Calculated properties

SCAN gives an isolated sheet of W3S4Se2 (remark: doubtful) a valence band maximum below the vacuum level of 5.42 eV.
r²SCAN gives Sr2HfTiO6 [Pmm2] (+3% biaxial strain in the (010) plane) a maximum first-shell Ti–neighbour separation r_max of 2.365 Å and a strain perpendicular to the (010) plane of -1.681 %.
SevenNet-0 (machine-learned potential) predicts that SnSi2O6 [C2/c] (+1% equibiaxial strain in (100), other strain components zero) has a strain energy Es of 1.909 meV per atom and an average of the two in-plane principal stresses (tension taken as positive) of 2.397 GPa.
MACE-MPA-0 (machine-learned potential) gives Fe2CoPdNi4 [C2/m] (ε_[010] = -1.5%, uniaxial) a strain energy Es of 1.305 meV per atom and a σ (uniaxial, tension positive) of -2.320 GPa.
PBEsol predicts that Hf2TiVO8 [Cmm2] (remark: doubtful: the average over energy may be far from the value at the Fermi level itself, and can even change the other way) has a N(E) within ~0.4 eV of EF of 0.280 states/eV per atom and a spin polarisation of the electronic states near the Fermi level of 96.73 %.
rigid-ion Morse (force field) gives MgZn2O3 [R3] a mean atomic volume of 11.8 Å3/atom.
PET-OMat-S+D3(BJ) (machine-learned potential) predicts that In4Se3S [P3m1] has a lowest optical-branch frequency at the BZ center (negative for an imaginary mode) of 10.43 cm^-1.
r²SCAN predicts that RbAu4Tl6 [P-6m2] has a mean atomic volume of 26.7 Å3/atom.
LAK predicts that CoTe (cobalt(II) telluride) [P6_3/mmc] (at the lattice parameters of CrTe) has a N(E) within ~0.2 eV of EF of 0.892 states/eV per atom, a mean carrier speed at the Fermi energy of 2.985 10⁵ m/s, a spin polarisation of the electronic states near the Fermi level of -7.04 % and a highest spin magnetic moment among all atomic sites of 2.299 μ_B.
PBEsol predicts that Hf2Ti3N5 [R-3m] (ε_[0001] = +1%, uniaxial) has an a of 3.067 Å, a unit-cell parameter c of 37.61 Å, a crystal density of 9.279 g/cm3, an average distance from each atom to its closest neighbor of 2.156 Å, a min. Ti–1NN distance of 2.123 Å and a maximum first-shell Ti–neighbour separation r_max of 2.166 Å.
PET-OMat-S (machine-learned potential) predicts that Rb2SnI6 (rubidium hexaiodostannate) [Fm-3m] has a mean atomic volume of 46.9 Å3/atom. In the lab, it shows a volume of 43.36 Å³/atom (diffraction).
PET-OMat-S (machine-learned potential) gives DyY [R-3m] (remark: without LO-TO splitting) an ω_max(Γ) of 110 cm^-1.
HSE06@PBE predicts that Ge2Si [Imma] (+2.25% shear strain between [001] and [100]) has a theoretical direct band gap of 0.902 eV.
PBE predicts that Bi2RuScO6 [P4/mmm] has a net magnetization of 0.12 μB/atom.
HSE06@PBE predicts that Ge3SSeTe [P3m1] (-2.25% equibiaxial strain in (11-20)) (remark: doubtful: the k-points may have missed a band edge, or a crossing of bands) has a theoretical bandgap energy of 0.49 eV.
r²SCAN predicts that Ta6CN2 [P-31c] has a mean atomic volume of 13.5 Å3/atom.
revPBE predicts that Mn2NiS2Se [P3m1] (remark: doubtful) has a net magnetization of 1.28 μB/atom.
MS2 predicts that a sheet of VSSe has an E_vac − E_CBM of 5.52 eV.
rigid-ion Morse (force field) gives MgZnO2 [Cm] (-1% equibiaxial strain in (001)) a mean atomic volume of 11.8 Å3/atom.
PBE predicts that Nb2CN [P4/mmm] has a mean atomic volume of 11.0 Å3/atom.
PBE+U predicts that NaNi3F7 [Imma] has a formation energy per atom of -2.40 eV atom⁻¹.
HSE06@PBE predicts that SnBi2Sb2Te7 [P3m1] (remark: doubtful: the step to a band edge, which was taken from another method's bands, may not hold here) has a theoretical bandgap energy of 0.34 eV.
r²SCAN predicts that B2 MgAg [Pm-3m] has a mean atomic volume of 18.1 Å3/atom. In the lab, MgAg (Pm-3m) shows a volume of 18.16 Å³/atom (diffraction).
PBEsol predicts that CuAu-ordered InGaSb2 (+2.4% [100] uniaxial strain, lateral dimensions fixed) has a lowest optical-branch frequency at the BZ center (negative for an imaginary mode) of 43.89 cm^-1.